First-principles data

monoclinic As4 Te5 (P2_1/m), under an applied pressure of 0.5 GPa / rev-vdW-DF2 / volume 31.2 Å^3/atom
Ne (Fm-3m) / PET-MAD-S 1.6+D3(BJ) (machine-learned potential) / bulk modulus 4 GPa; vs measured: Ne (fcc, Fm-3m): bulk modulus = 1.09 GPa (low temperature)
orthorhombic Nb4 Ni1 (Fmmm) / SOGGA / DOS within ~0.2 eV of EF 0.976 states/eV per atom
NiPtSi2 (Pmn21) / SevenNet-0 (machine-learned potential) / formation enthalpy -0.60 eV per atom
hexagonal As1 Pt1 (P6_3/mmc) / PET-OMat-S (machine-learned potential) / volume 18.3 Å^3/atom
tetragonal Mo1 O8 Ti2 Zr1 (P422), under an applied pressure of 3 GPa / rMS-RPBEl / maximum atom-resolved spin moment 1.646 μ_B
rhombohedral Al4C3 / r²SCAN / volume 11.4 Å^3/atom; vs measured: volume = 11.42 Å³/atom (diffraction)
monoclinic Se3 Ta2 (P2_1/m), under biaxial strain of +1.5% in the (100) plane, other dimensions fixed / r²SCAN / DOS within ~0.2 eV of EF 0.416 states/eV per atom / E_strain 5.092 meV atom⁻¹ / average in-plane stress (σxx + σyy)/2 (tensile > 0) 2.566 GPa
rhombohedral Ge1 Sb1 Te3 (R3m), +4.5% isotropic strain within the (0001) plane / r2SCAN+rVV10 (remark: doubtful) / E_strain 24.60 meV atom⁻¹
Eu3TiPt4 (P4/mmm) / HSE06 / volume 21.3 Å^3/atom
monoclinic C14H24Sn2 (C2/m), keeping the C14H24Ge2 lattice / rVV10 (remark: doubtful) / electron effective mass m* 1.92 m0
monoclinic In2Ge2O7, -2.4% isotropic strain within the (100) plane / MACE-MPA-0 (machine-learned potential) / E_strain 8.641 meV atom⁻¹ / average in-plane stress (σxx + σyy)/2 (tensile > 0) -4.327 GPa